When OsSi (P213) is measured, a = 4.727 Å (experimental value quoted from Göransson et al.). We ran revPBE on B20 osmium monosilicide and found that its unit-cell parameter a is 4.803 Å. In the lab, ZrCo (Pm-3m) shows a = 3.196 Å (X-ray diffraction). We ran PBE0 on CsCl-type zirconium cobalt and found that its unit-cell parameter a is 3.243 Å. When Li2Se (Fm-3m) is measured, a = 6.017 Å (antifluorite). We ran r2SCAN on antifluorite lithium selenide in Fm3̄m, No. 225 and found that its unit-cell parameter a is 5.986 Å. In the lab, CeSn3 (Pm-3m) shows a = 4.711 Å (cubic). When CeSn3 in Pm-3m is calculated with rVV10, the unit-cell parameter a is 4.779 Å.